Q: What does r2SCAN, against HSE06's band edges give for a Sb dopant on a W site in monoclinic WO3 [P2_1/c]?
A: The EC − ED is 2.00 eV, the acceptor energy level EA measured from the top of the valence band is 0.90 eV and the energy separation between the deepest defect level and the nearest band edge is 0.90 eV.

Task: estimate the r2SCAN result for B2 YRh [Pm-3m].
Answer: mean formation energy of a set of vacancies 1.68 eV

Q: What does HSE06 give for wittichenite-type Cu3SbS3?
A: The ΔEf is -0.32 eV per atom.
In the lab, Cu3SbS3 (P21/c) shows a formation enthalpy of -189.3 kJ/mol (powder, 298 K, EMF with solid electrolyte).

Task: estimate the r2SCAN result for LaPdGa [Pnma].
Answer: density 8.03 g/cc, ΔE vs. competing phases -27 meV/atom, atomization energy per atom 4.51 eV per atom and DOS at the Fermi level 0.45 per eV per atom